First-principles data

LaNiIn2 [Cmmm] was studied in DFT-PBE, where its electronic DOS in a window of about ±0.2 eV centered on the Fermi energy equals 0.713 states/eV per atom.

Within DFT (LDA), Ti3Nb2Ru5 [P2/m] is found to have an electronic DOS in a window of about ±0.2 eV centered on the Fermi energy of 0.736 states/eV per atom.

Within DFT-PBEsol, KScNb2O6 [I-42m] is found to have an electronic DOS in a window of about ±0.2 eV centered on the Fermi energy of 0.603 states/eV per atom.

Within rev-vdW-DF2, AsS (arsenic monosulfide) [P63/mmc] is found to have an electronic DOS in a window of about ±0.2 eV centered on the Fermi energy of 0.475 states/eV per atom, a Fermi-surface average of v_F of 8.617 10⁵ m/s and an energy relative to the P21/c phase of 354.5 meV/atom.

Within SCAN, Sr2MoMnO6 [P4/mmm] (remark: doubtful) is found to have an electronic DOS in a window of about ±0.2 eV centered on the Fermi energy of 0.160 states/eV per atom, a near-E_F spin polarization of -28.95 % and a maximum spin magnetic moment on a single atom of 3.185 μB. When Sr2MoMnO6 (P21/c) is measured, the ordered moment is 4.17 μB (for Mn, 1.8 K, neutron powder diffraction).

B2 TiAl [Pm-3m] was studied in DFT-PBE, where its electronic DOS in a window of about ±0.2 eV centered on the Fermi energy equals 1.193 states/eV per atom, its Fermi-surface average of v_F equals 2.672 10⁵ m/s and its energy relative to the P-6m2 phase equals -13.38 meV/atom.

Within WC, HfMoN [P3m1] is found to have an electronic DOS in a window of about ±0.2 eV centered on the Fermi energy of 0.303 states/eV per atom and a Fermi-surface average of v_F of 5.831 10⁵ m/s.

Within DFT (LDA), ordered Mg0.5Cd0.5CuO2 [P4mm] is found to have an electronic DOS in a window of about ±0.2 eV centered on the Fermi energy of 0.274 states/eV per atom.